DFT results

GaRh₇ (No. 225), neutral vacancy on the gallium sublattice (V_Ga), supercell of 32 atoms by PBEsol -> electronic density of states near the Fermi level (within about 0.4 eV) 1.107 states/eV per atom
pyrochlore Ru₂Ca₂O₇, lutetium-for-calcium substitution (Lu_Ca), on 1 of 8 sublattice sites by HSE06 (remark: doubtful: the cells may differ in a second way, such as a distortion that only some of them made, so their differences needn't come from the stated change) -> electronic density of states near the Fermi level (within about 0.4 eV) 0.301 states/eV per atom
Cu4O3 (I41/amd) by r2SCAN+D3(BJ)-ATM -> electronic density of states near the Fermi level (within about 0.4 eV) 0.164 states/eV per atom, spin polarisation near the Fermi level -9.09 %, largest local spin magnetic moment μ_spin 0.628 μB; vs expt.: ordered moment = 0.46 μB (for Cu, on Cu²⁺, the only magnetic site, by neutron diffraction, on a natural single crystal)
PdIr₃Ca₂Ge₄ (No. 115), neutral palladium-on-calcium antisite defect (Pd_Ca), supercell of 30 atoms by r2SCAN -> electronic density of states near the Fermi level (within about 0.4 eV) 0.422 states/eV per atom
ordered Sr₀.₇₅Ca₀.₂₅Al₂ (No. 156), neutral interstitial nitrogen (Nᵢ), supercell of 36 atoms by BEEF-vdW -> electronic density of states near the Fermi level (within about 0.4 eV) 0.471 states/eV per atom
Al₄AgCoRu₂ (No. 166), neutral ruthenium-on-silver antisite defect (Ru_Ag), supercell of 32 atoms by r2SCAN -> electronic density of states near the Fermi level (within about 0.4 eV) 0.256 states/eV per atom
Hf₃BSe₃ (No. 11) by PBEsol -> electronic density of states near the Fermi level (within about 0.4 eV) 0.250 states/eV per atom, polycrystalline shear modulus in the Voigt-Reuss-Hill approximation 61.49 GPa, Hill-averaged Young's modulus 148.4 GPa, VRH Poisson's ratio 0.206, polycrystalline longitudinal sound velocity 4.154 km s⁻¹, shear sound speed (polycrystalline) 2.527 km s⁻¹
Hf2NbSe2Te4 (P3m1), neutral Te vacancy (site 4 of 4), 36-atom cell by r2SCAN+D3(BJ)+SOC -> electronic density of states near the Fermi level (within about 0.4 eV) 0.419 states/eV per atom
Zr₄O (No. 148), neutral vacancy on the oxygen sublattice (V_O) (site 1 of 2), supercell of 30 atoms by r2SCAN -> electronic density of states near the Fermi level (within about 0.4 eV) 0.642 states/eV per atom
tetragonal spinel V₂ZnO₄, manganese-for-vanadium substitution (Mn_V), on 1 of 8 sublattice sites by PBEsol -> electronic density of states near the Fermi level (within about 0.4 eV) 0.594 states/eV per atom, spin polarisation near the Fermi level 5.25 %, net spin magnetisation per cell 2.446 μB, largest local spin magnetic moment μ_spin 3.468 μB
CuPdBa₂N (No. 123) by HSE06 -> electronic density of states near the Fermi level (within about 0.4 eV) 0.143 states/eV per atom
Ti₆N₂O (No. 162), neutral vacancy on the titanium sublattice (V_Ti), supercell of 27 atoms by PBEsol -> electronic density of states near the Fermi level (within about 0.4 eV) 0.764 states/eV per atom
Zr3Pd3Zn2Al (Cm) by HSE06 -> electronic density of states near the Fermi level (within about 0.4 eV) 0.516 states/eV per atom
Al₃Ni₂Sc (No. 194), gold-for-nickel substitution (Au_Ni), on 1 of 16 sublattice sites by r2SCAN -> electronic density of states near the Fermi level (within about 0.4 eV) 0.397 states/eV per atom
Cu₂NiPt (No. 139), rhodium-for-nickel substitution (Rh_Ni), on 1 of 8 sublattice sites by PBEsol -> electronic density of states near the Fermi level (within about 0.4 eV) 1.358 states/eV per atom, spin polarisation near the Fermi level -8.80 %, net spin magnetisation per cell 1.662 μB, largest local spin magnetic moment μ_spin 0.187 μB
Ni₂Ge (No. 194), palladium-for-germanium substitution (Pd_Ge), on 1 of 12 sublattice sites by PBEsol -> electronic density of states near the Fermi level (within about 0.4 eV) 0.634 states/eV per atom